Computed values

r2SCAN meta-GGA predicts that Sc$_3$Cl$_4$ (P2$_1$/m, #11) has a calculated band gap E$_g$ of 0.17 eV. derived from a Pourbaix diagram (r2SCAN+U, with tabulated energies of ions and oxides) gives MnSnO$_4$ (P2/c, #13) a maximum Pourbaix decomposition energy per Mn atom at pH 0 from 1.23 to 1.8 V of 0.94 eV.